DFT results

SrGeVO5 in No. 15
functional: r2SCAN+U
44 component of the elastic stiffness tensor in Voigt notation: 11.9 GPa
55 component of the elastic stiffness tensor in Voigt notation: 87.5 GPa
66 component of the elastic stiffness tensor in Voigt notation: 49.8 GPa
15 component of the elastic stiffness tensor in Voigt notation: 48.9 GPa
25 component of the elastic stiffness tensor in Voigt notation: 6.8 GPa
35 component of the elastic stiffness tensor in Voigt notation: -23.2 GPa

LaAgAl3 in No. 119
functional: DFT-r2SCAN
5d-projected electron count per La site in the occupied bands: 2.3
barycentre of the filled part of the La 5d band referenced to the Fermi energy: -1.98 eV
4f-projected electron count per La site in the occupied bands: 0.1
barycentre of the filled part of the La 4f band referenced to the Fermi energy: -1.59 eV
4d-projected electron count per Ag site in the occupied bands: 9.7
barycentre of the filled part of the Ag 4d band referenced to the Fermi energy: -5.44 eV

Fr2CuAmBr6 in No. 225
functional: r2SCAN+rVV10
enthalpy of formation: -1.6 eV atom⁻¹

Ba2Ag2CoO2Se2 in No. 139
functional: DFT-r2SCAN
in-plane (ab) hole effective mass: 0.66 m0
effective hole mass along the crystallographic c axis: 3.5 m0

La7CoAu2 in No. 15
functional: DFT-r2SCAN
Bader partial charge averaged over La sites: 0.75 e
Bader partial charge averaged over Co sites: -1.59 e
Bader partial charge averaged over Au sites: -1.84 e

MgScSe2 in R-3m
functional: DFT-r2SCAN
enthalpy of formation: -1.6 eV atom⁻¹

CaCd2P2 in P-3m1
functional: DFT-r2SCAN
cell volume per atom: 22 Å³ per atom
observed: volume = 22.28 Å³/atom (diffraction)

potassium hexafluorostannate in No. 164
functional: DFT-r2SCAN
EFG tensor eigenvalue V_zz for K: -0.62 ×10²¹ V/m²
η of the EFG at K: 0.00
size of the K NMR quadrupolar coupling C_Q: 0.901 MHz
frequency of the uppermost K NQR line: 0.451 MHz
EFG tensor eigenvalue V_zz for Sn: 3.72 ×10²¹ V/m²
η of the EFG at Sn: 0.00

BiAuOS in No. 4
functional: r2SCAN shifted to the HSE06 gap
n (λ = 589 nm, E at 38° to c): 3.08
refractive index n_b at 589 nm: 3.17
n(589 nm) at 30° from the a axis: 3.24

Pb3(SeO3)2Cl2 in C2/c
functional: r2SCAN+SOC
VB spin splitting: 0.00 meV
valence-band spin-splitting coefficient α: 0.00 eV Å
spin-orbit-induced spin splitting in the conduction band: 0.00 meV
coefficient α of the linear-in-k spin splitting in the conduction band: 0.00 eV Å

RbNa2I3 in No. 71
functional: r2SCAN+rVV10
effective electron mass in the c direction: 0.32 m0
conduction-band effective mass along a: 0.33 m0
electron effective mass m_e* along the b direction: 0.34 m0

Ta2Ga2Al in No. 15
functional: DFT-r2SCAN
real relative permittivity (n² − k²) at 633 nm: 5.5
optical dielectric constant (imaginary part, 633 nm): 20